Calculated properties

Formula	Symmetry	Case	Method	Remark	Result	expt.
Zr2S	P6_3/mmc	-	r²SCAN-L	-	volume 20.4 Å³/atom	-
Ru2CuAl	P2/m	-	r²SCAN	-	crystallographic density Dx 9.158 g/cm3; mean nearest-neighbour (NN) spacing 2.594 angstrom; unit cell dimension a 4.393 angstrom; b 2.761 angstrom; c 4.590 angstrom; interaxial angle β in the conventional cell 107.6 deg	-
GeH3Br	Cmc21	-	LDA	-	conduction-band effective mass 0.37 m_e	-
ordered Ga0.875Al0.125S	P3m1	-1% isotropic strain within the (0001) plane	HSE06+D3	-	strain perpendicular to the (0001) plane 0.449 %	-
Ba2GeO4	P2_1/c	in the unit cell of Sr2GeO4	r²SCAN	-	conduction-band effective mass 0.55 m_e	-
TaV3Cu2	C2/m	-	GGA-PBEsol	-	calculated energy band gap 0.00 eV	-
NaSrHfNbO6	F-43m	-	TPSSh	-	calculated energy band gap 3.47 eV	-
PbBi2O6	P-31m	-	r²SCAN	-	crystallographic density Dx 8.277 g/cm3; mean nearest-neighbour (NN) spacing 2.173 angstrom; unit cell dimension a 5.623 angstrom; c 5.283 angstrom; ⟨dNN⟩ (Pb site, 6-fold coordination) 2.553 angstrom	-
thortveitite-type In2Si2O7	-	-	GGA-PBEsol	-	volume 12.1 Å³/atom	volume = 11.89 Å³/atom (300 K, diffraction)
Sc3AsSeS	Imm2	-1% biaxial strain in the (001) plane	r²SCAN	-	electronic DOS in a window of about ±0.2 eV centered on the Fermi energy 0.442 states/eV per atom; E(ε) − E(0) 2.303 meV per atom; ⟨σ∥⟩ (tension positive) -1.958 GPa	-
MgCrFe2B4	Pmmm	-	rVV10	-	net magnetization 0.28 μB/atom	-
LaHfPO6	P312	on the lattice of LaHfSbO6	mTASK	doubtful: the run may have ended in a false, metastable or unconverged electronic or spin state	calculated energy band gap 4.55 eV	-